Computed values

Within DFT-r2SCAN, Cu₄ZrSe₄ (No. 121) is found to have a Zr-site V_zz of -0.033 ×10²¹ V/m², an EFG asymmetry (Zr) of 0.00, an absolute value of the nuclear quadrupole coupling constant of zirconium of 0.140 MHz, a frequency of the uppermost Zr NQR line of 0.042 MHz, a Se-site V_zz of -5.02 ×10²¹ V/m² and an EFG asymmetry (Se) of 0.14.
Within DFT-r2SCAN, Ba₃Al₁₀TiO₂₀ (No. 12) is found to have an E above hull of 9 meV per atom, an E_coh of 6.37 eV/atom and a D_calc of 4.14 g cm⁻³.
Ca₆Pt₂N (No. 14) was studied in DFT-r2SCAN, where its n(Pt 5d) per atom summed over filled states equals 9.6, its occupied Pt 5d band centre relative to E_F equals -2.85 eV, its n(N 2p) per atom summed over filled states equals 4.9 and its occupied N 2p band centre relative to E_F equals -2.33 eV.
Within DFT-r2SCAN, Ti₃Pd₂Al₂ (No. 166) is found to have a n(Ti 3d) per atom summed over filled states of 2.9, an occupied Ti 3d band centre relative to E_F of -1.90 eV, a n(Pd 4d) per atom summed over filled states of 9.2, an occupied Pd 4d band centre relative to E_F of -4.15 eV, a n(Al 3p) per atom summed over filled states of 2.5 and an occupied Al 3p band centre relative to E_F of -3.13 eV.
Within DFT-r2SCAN, Pt4Cu (R-3m) is found to have a CIE 1976 lightness of 89, a CIELAB a* (+ red, − green) of 0.00, a CIE b* of 4 and a CIELAB chroma C* of 4.
Within DFT-r2SCAN, Mg₂IrH₇ (No. 166) is found to have a minimum Ir–H interatomic distance of 1.65 angstrom and a minimum Mg–H interatomic distance of 1.78 angstrom.
Within DFT-r2SCAN, La₄Y₁₅Sc (No. 123) is found to have a net magnetization of 0.00 μB per atom.
C₄H₃N₃O (No. 33) was studied in r²SCAN+rVV10, where its volume per atom equals 9.8 Å³/atom. As measured, C4H3N3O (Pna21) has a volume of 10.19 Å³/atom (120 K, diffraction).
Within DFT-r2SCAN, Ti₂PdPtCu₂Al₂ (No. 115) is found to have a minimum Cu–Al interatomic distance of 2.64 angstrom, a minimum Pd–Al interatomic distance of 2.64 angstrom, a minimum Ti–Cu interatomic distance of 2.64 angstrom and a minimum Ti–Pt interatomic distance of 2.64 angstrom.
Within DFT-HSE06, SrCaCuS₃ (No. 63) is found to have a largest absolute integrated magnetization in any Cu atomic sphere of 0.39 μB and a largest absolute integrated magnetization in any S atomic sphere of 0.14 μB.
La6SiAs2Se3 (C2/m) was studied in r²SCAN+rVV10, where its calculated VBM–CBM gap equals 0.00 eV.
Within DFT-HSE06, Na2MnGe2Se6 (I4/mcm) is found to have a calculated VBM–CBM gap of 2.34 eV. In the lab, Na2MnGe2Se6 (I4/mcm) shows an optical gap of 1.93 eV (an indirect gap, at an unstated temperature, by UV-vis-NIR spectroscopy).